First-principles data

Within GW (G₀W₀@r²SCAN), Li2HgSnS2Se2 (Fmm2) is found to have a calculated minimum vertical band gap of 2.310 eV.
tetragonal MgMnRu4Ga2 (P4/mmm, No. 123) was studied in GAM (remark: doubtful), where its atomic volume equals 14.1 Å³/atom.
Sc3SbTe2 (C2/c) was studied in PET-OMat-S (machine-learned potential), where its formation enthalpy equals -1.07 eV per atom.
rhombohedral Zr2TiS3Se3 (R3, No. 146) (+0.5% uniaxial strain along [11-20]) was studied in rev-vdW-DF2, where its energy relative to the unstrained structure equals 0.189 meV atom⁻¹ and its uniaxial stress (+ tensile, − compressive) equals 0.564 GPa.
tetragonal SrPt2As (I-42d, No. 122) was studied in HSE06, where its atomic volume equals 26.6 Å³/atom.
Within r2SCAN, cubic RaSrCaFeSe6 (F-43m, No. 216) is found to have a formation enthalpy of -1.19 eV per atom.
Within r2SCAN, tetragonal ZrScTi2Ni8Al4 (I4/mmm, No. 139) is found to have an atomic volume of 13.2 Å³/atom.
Within RPA@PBEsol, tetragonal TiAg (P4/mmm, No. 123) (remark: doubtful: it includes the strain energy of another functional's geometry) is found to have a formation enthalpy of 0.10 eV per atom. In experiments on TiAg (P4/nmm), the formation enthalpy is -3.199 kJ/mol (powder, direct synthesis calorimetry).